LaRuSi2 in P21/m, #11, Au_{Ru} defect, substitution level 1/8 / r2SCAN+SOC / density of states within about 0.4 eV of the Fermi level: 0.375 states/eV per atom
Y4C2Te in P21/m, neutral C vacancy, 28-atom cell / DFT (LDA) / density of states within about 0.4 eV of the Fermi level: 0.616 states/eV per atom
Zr3TaC2N2 in R-3m, #166, neutral V_{C} defect, 32 atoms/cell / HISS / density of states within about 0.4 eV of the Fermi level: 0.242 states/eV per atom
MgTiIrPt in I-4m2, #119, Co_{Pt} defect, substitution level 1/8 / r2SCAN+rVV10 (remark: doubtful: the average over energy may be far from the value at the Fermi level itself, and can even change the other way) / density of states within about 0.4 eV of the Fermi level: 0.299 states/eV per atom
TaMoTe4, Bi_{Te} defect (site 2 of 4) in a sheet, substitution level 1/24 / DFT-HSE06 / density of states within about 0.4 eV of the Fermi level: 0.264 states/eV per atom
W2Mo5C7 in P-6m2, #187, Si_{C} defect (site 2 of 4), doped with 14.3% silicon / DFT-PBEsol / density of states within about 0.4 eV of the Fermi level: 0.331 states/eV per atom
Ca2MgAu3Al4 in C222, #21, Pb_{Al} defect (site 1 of 3), substitution level 1/12 / DFT-HSE06 / density of states within about 0.4 eV of the Fermi level: 0.422 states/eV per atom
Hf4ZnInC2 in P-6m2, #187, Ge_{In} defect, substitution level 1/4 / rev-vdW-DF2 / density of states within about 0.4 eV of the Fermi level: 0.466 states/eV per atom
filled beta-Mn-type Mo3Ni2N, C_{N} defect, substitution level 1/4 / r2SCAN+rVV10 (remark: doubtful: the average over energy may be far from the value at the Fermi level itself, and can even change the other way) / density of states within about 0.4 eV of the Fermi level: 0.655 states/eV per atom
RhSn2 in I4/mcm, #140 / DFT-HSE06 / density of states within about 0.4 eV of the Fermi level: 0.288 states/eV per atom
CuZn2Al in I4/mmm, #139 / DFT-r2SCAN / density of states within about 0.4 eV of the Fermi level: 0.313 states/eV per atom
Ba3Nb2TiO9 in P-3m1, #164, neutral F_{i} defect, 30 atoms/cell / DFT-PBEsol / density of states within about 0.4 eV of the Fermi level: 0.209 states/eV per atom
HfNi2Si2 in I4/mmm, Au substituting for Hf, 1 in 5 / r2SCAN+SOC / density of states within about 0.4 eV of the Fermi level: 0.501 states/eV per atom
Ba3ZrRu2O9 in P63/mmc / DFT-PBEsol / density of states within about 0.4 eV of the Fermi level: 0.473 states/eV per atom
TiOsRuSi in F-43m, #216 / DFT-PBEsol / density of states within about 0.4 eV of the Fermi level: 0.060 states/eV per atom / shear modulus (Hill average): 144.0 GPa / Young's modulus (Hill average): 369.2 GPa / elastic constant C11: 509.0 GPa / elastic constant C12: 169.2 GPa / elastic constant C44: 128.9 GPa
WV2O6 in P42/mnm / r2SCAN+rVV10 / density of states within about 0.4 eV of the Fermi level: 0.381 states/eV per atom / spin polarisation near the Fermi level: 99.15 % / largest spin moment on one atom: 1.549 μB; vs experiment: ordered moment 0.9 μB (for V, neutron powder diffraction)
SrCa5Ag6 in P2/m, #10, neutral V_{Ca} defect (site 1 of 3), 24 atoms/cell / optB88-vdW / density of states within about 0.4 eV of the Fermi level: 0.609 states/eV per atom
L12 NbRu3 / vdW-DF3-opt1 / density of states within about 0.4 eV of the Fermi level: 1.110 states/eV per atom
Zr2Nb3Fe in R-3m, #166, Mn_{Nb} defect, substitution level 1/12 / DFT-PBEsol / density of states within about 0.4 eV of the Fermi level: 0.950 states/eV per atom / spin polarisation near the Fermi level: 0.92 %
SnGe14C in P3m1, neutral Sn vacancy, 64-atom cell / DFT (LDA) / density of states within about 0.4 eV of the Fermi level: 0.169 states/eV per atom
B2 RhIn / vdW-DF-cx / density of states within about 0.4 eV of the Fermi level: 0.517 states/eV per atom
Ba2Sr3InGa5 in P-6m2, #187 / DFT-r2SCAN / density of states within about 0.4 eV of the Fermi level: 0.583 states/eV per atom
IrCuAl2 in Cmme, #67 / r2SCAN+SOC / density of states within about 0.4 eV of the Fermi level: 0.082 states/eV per atom
ZrTa5Ru6 in P2/m / rMS-RPBEl / density of states within about 0.4 eV of the Fermi level: 0.671 states/eV per atom